{"compound": "RbCuCoO2", "space_group": "P21", "method": "r2SCAN+U", "cell volume per atom [Å³/atom]": 18.7}
{"compound": "CaIr2O5", "space_group": "C2/m", "method": "DFT-r2SCAN", "cell volume per atom [Å³/atom]": 11.5}
{"compound": "Al2Hf3N5", "space_group": "R3m", "method": "DFT-r2SCAN", "cell volume per atom [Å³/atom]": 11.3}
{"compound": "Ca5(BO3)3F", "space_group": "Cm", "method": "DFT-r2SCAN", "cell volume per atom [Å³/atom]": 12.6, "measured": "volume = 12.59 Å³/atom (diffraction)"}
{"compound": "LiBeN", "space_group": "F-43m", "method": "DFT-r2SCAN", "cell volume per atom [Å³/atom]": 6.8, "measured": "LiBeN (P21/c): volume = 8.58 Å³/atom (diffraction)"}
{"compound": "Ag3RhHfO5", "space_group": "Cc", "method": "DFT-r2SCAN", "cell volume per atom [Å³/atom]": 14.0}
{"compound": "Sc2HfN", "space_group": "P3m1", "method": "DFT-r2SCAN", "cell volume per atom [Å³/atom]": 17.2}
{"compound": "Ge2Si", "space_group": "Cmcm", "method": "DFT-r2SCAN", "cell volume per atom [Å³/atom]": 21.8}
{"compound": "LaYIn4", "space_group": "Pmma", "method": "DFT-r2SCAN", "cell volume per atom [Å³/atom]": 27.1}
{"compound": "SrZr2O5", "space_group": "Pna21", "method": "DFT-r2SCAN", "cell volume per atom [Å³/atom]": 12.4}
{"compound": "RbCuMnSe2", "space_group": "I-4m2", "method": "DFT-r2SCAN", "cell volume per atom [Å³/atom]": 24.0}
{"compound": "Cu2MoO5", "space_group": "I41/a", "method": "DFT-r2SCAN", "cell volume per atom [Å³/atom]": 11.7}